First-principles data

Compound, Space group, System, Method, Remark, Result, measured
Cd4CCl4, I4/mmm, -, SevenNet-l3i5 (machine-learned potential), -, bulk modulus K 60 GPa, -
CuGaO2 (copper gallium oxide), P4mm, -, vdW-DF-C09, -, calculated band gap E_g 0.00 eV, CuGaO2 (delafossite): optical gap 3.6 eV (direct absorption edge)
LiRuSn4, I4/mcm, -, DFT-PBEsol, doubtful: it includes the strain energy of another functional's geometry, E_form -0.29 eV/atom, -
ordered Mg0.2Zn0.8O, Cm, +1% (100) biaxial strain, SevenNet-l3i5 (machine-learned potential), -, atomic volume 12.5 Å^3/atom, -
zinc blende cadmium sulphide, F-43m, -, PBE+D4, doubtful, average high-frequency dielectric constant 6.247; static refractive index n(0) averaged over directions 2.499, "electronic permittivity 5.27 (zincblende), refractive index 2.5 (hawleyite, at 589 nm)"
MgScSe2I, I-4m2, pressure: 4.5 GPa, DFT-r2SCAN, -, lowest optical-branch frequency at the BZ center (negative for an imaginary mode) 31.50 1/cm, -
TaFe6Si6, P6/mmm, -, PET-OMat-S (machine-learned potential), not the ground state, E_form -0.41 eV/atom, -
cubic Laves phase LuAl2, -, -, DFT-r2SCAN, -, atomic volume 19.1 Å^3/atom, -
InGa3Al2P6, Pm, -, DFT-PBE, -, ε(0) 12.3, -
Ir2Pt2GeSi3, Pm, +3% uniaxial strain along [100], DFT-PBEsol, -, atomic volume 14.9 Å^3/atom, -
VIrSi2, Pmc21, -3% (001) biaxial strain, DFT-PBEsol, -, DOS within ~0.2 eV of E_F 0.578 states/eV per atom; E(ε) − E(0) 20.72 meV atom⁻¹; mean biaxial stress (tension positive) -8.053 GPa, -
bromargyrite (silver(I) bromide), -, -1% (111) biaxial strain, GFN1-xTB (tight binding), -, electron effective mass 0.60 mₑ, unstrained AgBr (Fm-3m): electron mass 0.2818 m_e (cyclotron resonance)
ordered GaSe0.5S0.5, -, "2D form, under an in-plane biaxial strain of +1%", DFT-PBE, -, average nearest-neighbor distance 2.405 angstrom; geometric thickness (center to center of the outermost atoms) 4.884 angstrom; shortest Se–neighbor distance in the first coordination shell 2.489 angstrom; distance from Se to its farthest first-shell neighbor 2.502 angstrom, -
SrRuO3 (SRO), Pnma, -1.2% (100) biaxial strain, DFT-r2SCAN, -, length of lattice vector a 5.613 angstrom; lattice parameter b 7.756 angstrom; unit-cell edge length c 5.500 angstrom; crystal density 6.565 g/cc; average nearest-neighbor distance 2.079 angstrom; shortest Ru–neighbor distance in the first coordination shell 1.962 angstrom, "SrRuO3 (Pnma): a = 5.537, b = 7.852, c = 5.573 Å (300 K, neutron powder diffraction, on the paper's own axes); unstrained SrRuO3 (orthorhombic, Pnma): density 6.484 g/cm³"
AuCuSn2, P-3m1, -, DFT-PBE, -, E_form -0.04 eV/atom, -
4H-elemental silver, P63/mmc, -, DFT-r2SCAN, without LO-TO splitting, highest optical phonon frequency at Γ 169 1/cm, -
LiAg3Cl4, C2/m, -, DFT-PBEsol, -, electron effective mass 0.30 mₑ, -
ordered Cd0.25Zn0.75S, P3m1, -, PET-OMat-S (machine-learned potential), -, lowest optical-branch frequency at the BZ center (negative for an imaginary mode) 44.44 1/cm, -
ScGaAl2N4, P4mm, uniaxial [100] strain of -1%, DFT-PBE, -, unit-cell edge length c 8.466 angstrom; crystal density 4.851 g/cc; average nearest-neighbor distance 2.027 angstrom; shortest Ga–neighbor distance in the first coordination shell 2.056 angstrom; distance from Ga to its farthest first-shell neighbor 2.320 angstrom; mean transverse strain ε_trans 0.192 %, -
t-hafnia, -, uniaxial [001] strain of -2.4%, HSE06@PBE, -, calculated minimum direct band gap 6.336 eV, unstrained HfO2 (phase not stated): smallest direct gap 5.9 eV
Bi3SbSe3Te3, Cm, +2% (001) biaxial strain, MACE-MPA-0 (machine-learned potential), -, atomic volume 34.1 Å^3/atom, -
GaBP2, P3m1, +1.6% (0001) biaxial strain, HSE06@PBE, -, calculated band gap E_g 1.19 eV, -
InAl5N6, P31m, -, DFT-PBE, without LO-TO splitting, highest optical phonon frequency at Γ 744 1/cm, -
GdGaAl2O6, Cm, -, DFT-PBEsol, -, atomic volume 11.3 Å^3/atom, -
VTi3Si4, Pmmm, -, DFT-PBEsol, -, DOS within ~0.2 eV of E_F 0.629 states/eV per atom, -
B11 TiAg, P4/nmm, +0.8% biaxial strain in the (110) plane, MACE-MPA-0 (machine-learned potential), -, atomic volume 17.7 Å^3/atom, unstrained TiAg (P4/mmm): volume 17.17 Å³/atom (diffraction)
beta-gallium(III) nitride, -, -, DFT-PBE, -, G_VRH 102.5 GPa; Young's modulus E in the Hill approximation 256.6 GPa; elastic stiffness c11 253.0 GPa; elastic stiffness c12 131.5 GPa; elastic stiffness c44 145.6 GPa, "C11 285 GPa (4.7 K, picosecond acoustics); GaN (F-43m): Young's modulus 293 GPa (film, Berkovich nanoindentation), C12 149 GPa (film, 515 nm, 295 K, surface Brillouin scattering), C44 157.7 GPa (film, 515 nm, 295 K, surface Brillouin scattering); GaN (P63mc): shear modulus 120 GPa (isotropic average)"
BaCaNb2O6, P4/mmm, -, DFT-r2SCAN, doubtful: it includes the strain energy of another functional's geometry, E_form -3.10 eV/atom, -
K2PdC2, P-3m1, -, DFT (LDA), -, G_VRH 18.24 GPa; Young's modulus E in the Hill approximation 48.04 GPa; elastic stiffness c11 44.07 GPa; elastic stiffness c12 22.05 GPa; elastic stiffness c13 13.33 GPa, -
Co (cobalt), Fm-3m, -, DFT-PBE, -, net magnetic moment μ 1.69 Bohr magnetons per atom, saturation moment per atom 1.7 μB (close-packed cubic)
VSnSe4, -, 2D form, DFT-PBE, -, DOS within ~0.2 eV of E_F 0.499 states/eV per atom; spin polarization near E_F 64.18 %; maximum local spin moment 0.982 μB, -
VSnS2Se2, -, "sheet, -1.5% uniaxial strain in its plane, at right angles to a shortest lattice vector", DFT-PBE, -, resulting in-plane strain in the transverse direction 0.434 %, -